DFT results

Q: What does SevenNet-l3i5 (machine-learned potential) give for In2ZrN2S2 (P-6m2) (at 4 GPa)?
A: The average volume per atom is 17 Å³/atom.

Task: estimate the DFT (PBE) result for Sn3GeSi2N8 (Pm) (-0.75% (001) biaxial strain).
Answer: average volume per atom 14 Å³/atom

Task: estimate the DFT (PBEsol) result for ScLuAl2O6 (I-42m).
Answer: average volume per atom 10 Å³/atom

Q: What does PET-MAD-S 1.6 (machine-learned potential) give for ordered Sn0.25Ge0.5Si0.25 (Cm) (ordering with R3m symmetry, 75% of pairs unlike)?
A: The average volume per atom is 25 Å³/atom.

Q: What does DFT (PBE) give for Ag3Sn4 (Amm2)?
A: The average volume per atom is 24 Å³/atom.

Task: estimate the DFT (PBEsol) result for Ga6N5P (Cm) (+1.5% uniaxial strain parallel to [010]).
Answer: average volume per atom 13 Å³/atom

Q: What does DFT (PBEsol) give for Pb3HgTe4 (R3m)?
A: The average volume per atom is 42 Å³/atom.

Q: What does r2SCAN meta-GGA give for CsYHgSe3 (Cmcm) (-1% (001) biaxial strain)?
A: The average volume per atom is 31 Å³/atom.
Measurements on unstrained CsYHgSe3 (Cmcm) find a volume of 30.65 Å³/atom (153 K, diffraction).